Q: What does MS1 give for AlMoNb2 [#123]?
A: The density of states N(E) averaged over approximately EF ± 0.4 eV is 0.692 states/eV per atom and the total-energy difference E − E(ordered Fm-3m) is -69.55 meV/atom.

Task: estimate the HSE12s result for Al3IrTa2 [#194] (pressurized to 16 GPa).
Answer: density of states N(E) averaged over approximately EF ± 0.4 eV 0.387 states/eV per atom

Q: What does LDA give for NiPt2Mg [#123] (magnetic moments reversed on every other (001) plane)?
A: The density of states N(E) averaged over approximately EF ± 0.4 eV is 0.977 states/eV per atom and the largest atomic spin magnetic moment is 0.000 μB.

Task: estimate the LDA result for CuAuBr6 [#147].
Answer: density of states N(E) averaged over approximately EF ± 0.4 eV 1.080 states/eV per atom

Q: What does PBEsol+SOC give for UAu2 [Cmmm] (+1% biaxial strain in the (001) plane)?
A: The density of states N(E) averaged over approximately EF ± 0.4 eV is 1.521 states/eV per atom, the largest atomic spin magnetic moment is 2.265 μB and the largest orbital moment magnitude on any atom is 1.428 μB.
As measured, unstrained UAu2 (P6/mmm) has an ordered moment of 1 μB (for U, 2 K, magnetometry and neutron diffraction).

Q: What does HSE06 give for Al6N3P2As [Pmm2]?
A: The density of states N(E) averaged over approximately EF ± 0.4 eV is 0.105 states/eV per atom.

Task: estimate the rev-vdW-DF2 result for Sn2Cu4Te5S [#8].
Answer: density of states N(E) averaged over approximately EF ± 0.4 eV 0.607 states/eV per atom

Q: What does r2SCAN give for Ti2TaHfO8 [#12] (+4.5% (001) biaxial strain)?
A: The density of states N(E) averaged over approximately EF ± 0.4 eV is 0.228 states/eV per atom, the electron spin polarization in an energy window around EF is 90.61 %, the largest atomic spin magnetic moment is 0.440 μB, the E_strained − E_unstrained is 45.99 meV/atom and the average of the two in-plane principal stresses (tension taken as positive) is 14.28 GPa.

Q: What does TM give for Ru12Al2In [I4/m] (remark: doubtful: the average over energy may be far from the value at the Fermi level itself, and can even change the other way)?
A: The density of states N(E) averaged over approximately EF ± 0.4 eV is 1.160 states/eV per atom.

Task: estimate the r2SCAN result for FeNa6S4 [#186].
Answer: density of states N(E) averaged over approximately EF ± 0.4 eV 0.254 states/eV per atom, electron spin polarization in an energy window around EF -99.99 % and largest atomic spin magnetic moment 3.367 μB

Task: estimate the PBEsol result for SnRh6Ti3Ge2 [#71].
Answer: density of states N(E) averaged over approximately EF ± 0.4 eV 0.535 states/eV per atom

Q: What does LDA give for Nb3GeO6 [#182] (+1.6% (0001) biaxial strain)?
A: The density of states N(E) averaged over approximately EF ± 0.4 eV is 0.431 states/eV per atom.

Task: estimate the PBEsol result for Ir2Ni2GeSi [#123].
Answer: density of states N(E) averaged over approximately EF ± 0.4 eV 0.666 states/eV per atom

Q: What does r2SCAN+rVV10 give for PtMo2ReTe8 [#10]?
A: The density of states N(E) averaged over approximately EF ± 0.4 eV is 0.768 states/eV per atom.

Q: What does AM05 give for Zn3Ni6V2Ta [#65]?
A: The density of states N(E) averaged over approximately EF ± 0.4 eV is 0.662 states/eV per atom.

Task: estimate the LDA result for simple cubic Si (initially R-3m).
Answer: density of states N(E) averaged over approximately EF ± 0.4 eV 0.436 states/eV per atom and energy relative to the Pm-3m phase 3.49 meV/atom

Task: estimate the LAK result for MoWNbTa [#65].
Answer: density of states N(E) averaged over approximately EF ± 0.4 eV 0.741 states/eV per atom

Q: What does optB88-vdW give for Al4Cu2Fe [#160]?
A: The density of states N(E) averaged over approximately EF ± 0.4 eV is 0.409 states/eV per atom.

Task: estimate the LDA result for Al9NiRu2Ta4 [#99].
Answer: density of states N(E) averaged over approximately EF ± 0.4 eV 0.686 states/eV per atom

Q: What does r2SCAN+rVV10 give for Ta3WTe8 [#187] (pressurized to 2 GPa)?
A: The density of states N(E) averaged over approximately EF ± 0.4 eV is 0.534 states/eV per atom.

Task: estimate the r2SCAN+SOC result for In2Cu9Ge [#123] (+2% equibiaxial strain in (110), other strain components zero).
Answer: density of states N(E) averaged over approximately EF ± 0.4 eV 0.304 states/eV per atom, E_strained − E_unstrained 9.627 meV/atom and average of the two in-plane principal stresses (tension taken as positive) 5.431 GPa

Q: What does PBEsol give for Ni4ZrHf2Si4 [#71]?
A: The density of states N(E) averaged over approximately EF ± 0.4 eV is 0.376 states/eV per atom, the arithmetic mean of the Voigt and Reuss shear moduli is 120.2 GPa, the Hill-averaged Young's modulus is 297.4 GPa, the polycrystalline Poisson's ratio ν (Hill average) is 0.237, the aggregate compressional wave velocity VP is 6.325 km s⁻¹ and the isotropic aggregate VS is 3.713 km s⁻¹.

Task: estimate the r2SCAN result for FeMnCsO6 [#162] (remark: not the ground state).
Answer: density of states N(E) averaged over approximately EF ± 0.4 eV 0.400 states/eV per atom, electron spin polarization in an energy window around EF 73.86 % and largest atomic spin magnetic moment 2.346 μB

Task: estimate the r2SCAN result for ScCoBC [Pmm2].
Answer: density of states N(E) averaged over approximately EF ± 0.4 eV 0.509 states/eV per atom